With DFT (PBEsol), we obtain for Nb3ZrN4 [C2/m] a mean atomic volume of 10.8 Å3/atom.
With PBE+D3(BJ), we obtain for SnPt3Se8 [C2/m] a mean atomic volume of 21.1 Å3/atom.
With vdW-DF-cx, we obtain for Ba2TiNbO6 [P4/mmm] (-1% strain applied along the [100] axis) a mean atomic volume of 13.2 Å3/atom.
With EAM (force field), we obtain for Co2NiCu [R3m] (+1.6% biaxial strain in the (10-10) plane) a mean atomic volume of 11.5 Å3/atom.
Calculations on W3MoSe8 [Pmm2] (-3% strain applied along the [010] axis) with PET-OMat-S+D3(BJ) (machine-learned potential) yield a mean atomic volume of 19.4 Å3/atom.
With AM05, we obtain for Sn3STe2 [I4/mmm] a mean atomic volume of 28.8 Å3/atom.
With PET-OMAD-S (machine-learned potential), we obtain for LaPdGa6 [P4/mmm] (-3.6% (110) biaxial strain) a mean atomic volume of 18.3 Å3/atom.
With rigid-ion Morse (force field), we obtain for NiO [R-3m] (-2.4% (11-20) biaxial strain) a mean atomic volume of 8.9 Å3/atom. Experimentally, unstrained NiO (Fm-3m) has a volume of 9.11 Å³/atom (diffraction).